## c-In2O3
LAK results
volume: 13.5 Å³ per atom
measured: volume 12.94 Å³/atom (diffraction)

## α-LaC2
PBEsol results
lattice constant c: 6.529 Å
measured: a = 3.934, c = 6.572 Å (CaC2 type, 297 K, neutron diffraction)

## spinel ZnGa2O4 (Fd-3m)
HSE06 results
computed least direct gap: 4.59 eV

## Ba2BiInS5 (Cmc21)
optB86b-vdW results
lattice constant a: 4.175 Å
lattice constant b: 18.276 Å
lattice constant c: 12.756 Å
measured: a = 4.253, b = 18.252, c = 12.685 Å (293 K, diffraction, on the paper's own axes)

## rhombohedral Ca2N (R-3m)
revTPSS results
bulk modulus: 35 GPa
measured: bulk modulus 45 GPa (synchrotron powder XRD in a diamond-anvil cell at room temperature)

## orthorhombic Sr2SnS3F2 (Pnma), r2SCAN-optimized structure
B3LYP results
computed band gap: 3.52 eV
measured: Sr2SnS3F2 (orthorhombic): band gap 3.06 eV

## rock-salt ZrC (Fm-3m)
PBE results
lattice constant a: 4.710 Å
measured: a = 4.7 Å

## hexagonal Na3Sb
r2SCAN+rVV10 results
energy of formation: -0.56 eV per atom
measured: formation enthalpy -0.512 eV/atom

## hexagonal Sc2Al (P6_3/mmc)
r2SCAN0 results
spin moment of Sc: 0.33 μB

## monoclinic TiCl4 (P2_1/c)
r²SCAN results
volume: 32.0 Å³ per atom
measured: volume 29.62 Å³/atom (150 K, diffraction)

## MnP-type NiSi
MS2 results
elastic constant C33: 251 GPa
elastic constant C44: 118 GPa
elastic constant C66: 143 GPa

## orthorhombic CsTmCdTe3 (Cmcm)
RPBE results
remark: 4f levels left out
computed least direct gap: 1.70 eV
measured: band gap 2.01 eV (orthorhombic)

## cubic CoP3 (Im-3)
PBE results
energy of formation: -0.53 eV per atom
measured: formation enthalpy -0.705 eV/atom (298 K)

## ScNi (Pm-3m)
r2SCAN+rVV10 results
lattice constant a: 3.136 Å
measured: a = 3.171 Å (CsCl type)

## diamond (C), r2SCAN-optimized structure
QSGW with the vertex results
computed band gap: 5.89 eV
measured: band gap 5.5 eV (diamond, 300 K)

## orthorhombic BiMg2VO6 (Pnma)
r2SCAN+D4 results
lattice constant a: 12.175 Å
lattice constant b: 5.437 Å
lattice constant c: 7.886 Å

## monoclinic ZnAs2
HSEsol results
volume: 22.9 Å³ per atom
measured: volume 23.29 Å³/atom (diffraction)

## Cs2AgBiCl6 double perovskite
HSE06+D3 results
elastic constant C33: 49.3 GPa
elastic constant C44: 8.5 GPa
elastic constant C66: 8.5 GPa
measured: C44 8.6 GPa (give or take 1, at 293 K, by Brillouin light scattering, on a single crystal)

## rock-salt KCl (Fm-3m), on the r2SCAN+rVV10 structure
HSE06 results
remark: on the structure from r²SCAN+rVV10, of the electrons alone, at long wavelengths
refractive index: 1.50
birefringence: 0.000
measured: refractive index 1.4904 (sylvite, at 589.33 nm, in air)

## triclinic K2Mo2O7 (P-1), using the r2SCAN-rVV10 relaxed structure
r²SCAN results
remark: of the electrons alone, at long wavelengths
refractive index: 1.80
birefringence: 0.229

## tetragonal SrMg3SiN4 (I4_1/a)
B3LYP results
volume: 12.7 Å³ per atom
measured: volume 12.40 Å³/atom (293 K, diffraction)

## alunite (KAl3(SO4)2(OH)6)
r2SCANh, Reuss's bound, as under hydrostatic pressure results
bulk modulus: 56 GPa

## cubic Li2Pd3B (P4_332)
HSE06+D3 results
energy of formation: -0.53 eV per atom

## double perovskite La2MgTiO6
revPBE results
electronic permittivity: 5.15